{"compound": "BaSBr", "space_group": "Immm", "method": "optPBE-vdW", "remark": "without LO-TO splitting", "highest Γ-point phonon frequency [cm⁻¹]": 446}
{"compound": "BaYAu2", "space_group": "P4/mmm, no. 123", "system": "lattice fixed to that of BaCaAu2", "method": "r²SCAN", "room-temperature resistivity [micro-ohm cm]": 29.8}
{"compound": "EuMg6In2", "space_group": "P4/mmm", "method": "PBEsol", "magnetization M [μ_B/atom]": 0.76}
{"compound": "Al3BP3As", "space_group": "Pmm2, no. 25", "system": "biaxial ε_∥ = -1%, (001) plane", "method": "GFN1-xTB (tight binding)", "V/N [Å³/atom]": 18.7}
{"compound": "La2InAl", "space_group": "P4/mmm, no. 123", "method": "r²SCAN", "electronic DOS in a window of about ±0.2 eV centered on the Fermi energy [states/eV per atom]": 0.428, "⟨v_F⟩ [10⁵ m/s]": 4.085, "direction-averaged ω_p [eV]": 3.072, "in-plane Drude plasma frequency [eV]": 3.095, "c-axis Drude plasma frequency [eV]": 3.024, "direction-averaged ρλ [10⁻¹⁶ Ω m²]": 33.37}
{"compound": "MgPd2Al", "space_group": "Fm-3m, no. 225", "method": "HSE06", "calculated bandgap [eV]": 0.00}
{"compound": "LaIr2B2N", "space_group": "Fmmm", "method": "r²SCAN-L", "V/N [Å³/atom]": 12.9}
{"compound": "RbK2LaCl6", "space_group": "R3, no. 146", "system": "uniaxially strained by +3% along [0001]", "method": "r²SCAN", "remark": "without LO-TO splitting", "highest Γ-point phonon frequency [cm⁻¹]": 241}
{"compound": "auric bromide", "space_group": "P-1, no. 2", "system": "4.5 GPa", "method": "r²SCAN+D3(BJ)", "lowest optical phonon frequency at Γ (imaginary shown as negative) [cm⁻¹]": 47.42}
{"compound": "nickel digermanide", "space_group": "Pnnm, no. 58", "method": "HSE06", "formation enthalpy [eV per atom]": -0.13}
{"compound": "Al6PAs5", "space_group": "C222, no. 21", "method": "r²SCAN+D4", "remark": "doubtful: it includes the strain energy of another functional's geometry", "formation enthalpy [eV per atom]": -0.63}
{"compound": "B1 zinc monoxide", "method": "LDA", "V/N [Å³/atom]": 9.3, "measured": "ZnO (P63mc): volume = 11.80 Å³/atom (diffraction)"}
{"compound": "HfTaAg", "space_group": "P4/nmm, no. 129", "method": "SCAN", "electronic DOS in a window of about ±0.2 eV centered on the Fermi energy [states/eV per atom]": 0.773}
{"compound": "LaYAgMg", "space_group": "P4mm", "method": "PET-MAD-S 1.6 (machine-learned potential)", "remark": "doubtful: it relaxed to a cell whose proportions differ from the given one's by over 8%", "bulk modulus K [GPa]": 44}
{"compound": "zirconium dialuminide", "space_group": "P6/mmm, no. 191", "method": "HSE06", "V/N [Å³/atom]": 17.9}
{"compound": "B20 PtAl", "space_group": "P2_13, no. 198", "method": "HSE06", "remark": "doubtful: it includes the strain energy of another functional's geometry", "formation enthalpy [eV per atom]": -1.24, "measured": "formation enthalpy = -47.95 kcal/mol (298 K)"}
{"compound": "Ag4ICl3", "space_group": "Pm-3m, no. 221", "method": "vdW-DF3-opt2", "direction-averaged hole mass m_h (harmonic mean) [mₑ]": 0.452, "G_H [GPa]": 10.22, "Young's modulus (Voigt–Reuss–Hill average) [GPa]": 28.64, "largest normal-mode wavenumber at the simulation cell's Brillouin-zone center [cm⁻¹]": 158.6, "energy of mixing ΔE_mix (reference states: AgCl and AgI, both in space group Fm-3m) [meV/atom]": 17.65, "VRH Poisson's ratio": 0.402}
{"compound": "AgNiP", "space_group": "P4/nmm, no. 129", "method": "PET-OMat-S (machine-learned potential)", "V/N [Å³/atom]": 14.5}
{"compound": "Ti3Ta2NbCu3Ru3", "space_group": "Cmm2", "method": "PBEsol", "electronic DOS in a window of about ±0.4 eV centered on the Fermi energy [states/eV per atom]": 0.698, "G_H [GPa]": 70.93, "Young's modulus (Voigt–Reuss–Hill average) [GPa]": 190.9, "VRH Poisson's ratio": 0.346, "longitudinal sound speed in the polycrystalline material [km/s]": 5.381, "aggregate shear-wave velocity V_S [km/s]": 2.612}
{"compound": "K2InCl5", "space_group": "C2, no. 5", "method": "r²SCAN+D4", "remark": "without LO-TO splitting", "highest Γ-point phonon frequency [cm⁻¹]": 298}
{"compound": "PdAl2", "space_group": "Fm-3m", "system": "+2.25% shear strain between [110] and [001]", "method": "EAM (force field)", "remark": "without LO-TO splitting", "highest Γ-point phonon frequency [cm⁻¹]": 216}
{"compound": "trilithium vanadate", "space_group": "P-43m, no. 215", "method": "PBEsol", "lowest optical phonon frequency at Γ (imaginary shown as negative) [cm⁻¹]": 242.9, "mean phonon thermal conductivity κ_ph at a temperature of 300 K [W/m·K]": 18.05, "orientation-averaged phonon thermal conductivity at 300 K for isotopically pure material [W/m·K]": 18.30}
{"compound": "BaAl2SnO6", "space_group": "P-3m1, no. 164", "method": "r²SCAN+rVV10", "calculated bandgap [eV]": 1.74}
{"compound": "BaIr", "space_group": "R-3m, no. 166", "system": "8 GPa", "method": "vdW-DF", "V/N [Å³/atom]": 26.5}
{"compound": "RuB", "space_group": "P-6m2", "system": "+3.6% biaxial strain in the (11-20) plane, other dimensions held", "method": "r²SCAN", "lowest optical phonon frequency at Γ (imaginary shown as negative) [cm⁻¹]": 431.8}
{"compound": "VTa4NbC6", "space_group": "P3m1, no. 156", "method": "PET-MAD-S 1.6 (machine-learned potential)", "stiffness matrix element C44 [GPa]": 198.5, "VRH Poisson's ratio": 0.248, "longitudinal sound speed in the polycrystalline material [km/s]": 6.037, "aggregate shear-wave velocity V_S [km/s]": 3.493, "θ_D from the mean sound velocity [K]": 522.5}
{"compound": "ScVO3", "space_group": "R3c, no. 161", "method": "r²SCAN", "formation enthalpy [eV per atom]": -3.22}
{"compound": "Sr2Ga2Al2TeS7", "space_group": "Cm", "system": "+1.2% uniaxial strain along [100]", "method": "HSE06", "calculated bandgap [eV]": 3.79}
{"compound": "WC-type zirconium monosulfide", "system": "biaxial ε_∥ = +2%, (10-10) plane", "method": "r²SCAN+SOC", "electronic DOS in a window of about ±0.2 eV centered on the Fermi energy [states/eV per atom]": 0.070, "energy relative to the unstrained structure [meV/atom]": 12.08, "average in-plane stress (tensile positive) [GPa]": 5.399}
{"compound": "ZrAuCu4", "space_group": "F-43m, no. 216", "system": "biaxial ε_∥ = -1.6%, (111) plane", "method": "PET-MAD-S 1.6 (machine-learned potential)", "lowest optical phonon frequency at Γ (imaginary shown as negative) [cm⁻¹]": 102.7}
{"compound": "CsSrBiBr6", "space_group": "P312, no. 149", "system": "biaxial ε_∥ = -0.8%, (11-20) plane", "method": "PBEsol", "lowest optical phonon frequency at Γ (imaginary shown as negative) [cm⁻¹]": 10.99, "⟨ε_∞⟩": 3.140, "zero-frequency electronic refractive index (directional average)": 1.772}
{"compound": "CdHgZn2Te4", "space_group": "P3m1, no. 156", "method": "SCAN", "calculated bandgap [eV]": 0.36}